DFT results

Within r2SCAN meta-GGA, Au₂SiO₃ (#9) is found to have a density of 9.058 g/cm³, a lattice constant a of 6.451 Å, a β of the conventional cell of 110.5 ° and a mean distance from Si to its 4 nearest neighbours of 1.635 Å. Within r²SCAN+SOC, the intermetallic Mg₂LaPd₂(100) surface (#139) (thickness t = 8.2 Å) (remark: doubtful: it includes the strain energy of another functional's geometry) is found to have a surface energy of 1.04 J/m². Ga₉In₁₅Te₁₂As₂Se₁₀ (#8) (small pair separation) was studied in r²SCAN-L (remark: doubtful: the cells may differ in a second way, such as a distortion that only some of them made, so their differences needn't come from the stated change), where its theoretical widest gap near the Fermi level equals 0.461 eV and its theoretical gap between filled and empty levels equals 0.461 eV. Within BEEF-vdW, a substitutional Mn impurity at the Sn site in Sr₂SnO₄ (strontium tin oxide) (#64) (sublattice concentration 1/4) is found to have a theoretical widest gap near the Fermi level of 2.169 eV and a theoretical gap between filled and empty levels of 2.169 eV. In experiments on undoped Sr2SnO4 (Cmce), the optical gap is 4.6 eV (roughly, at an unstated temperature, by optical absorption). A neutral Sn vacancy (site 3 of 3) in Sn3Ge7Si6 (Cm) (32-atom cell, from the pure elements) was studied in DFT (PBEsol), where its defect formation energy equals 1.38 eV. Within DFT (PBEsol), neutral antisite In on the Pd sublattice (next to 6 In and 3 U) in intermetallic UPdIn (#157) (27-atom supercell, referenced to the pure elements) is found to have a defect formation energy of 1.92 eV. Within DFT (PBEsol), GaAlLi₂K₄P₄ (#23) is found to have a bulk modulus of 30 GPa. Within r2SCAN meta-GGA, the (100) surface of WTi3C4 (I4/mmm) (6.4 Å film) is found to have a density of states within about 0.2 eV of the Fermi level of 0.227 states/eV per atom.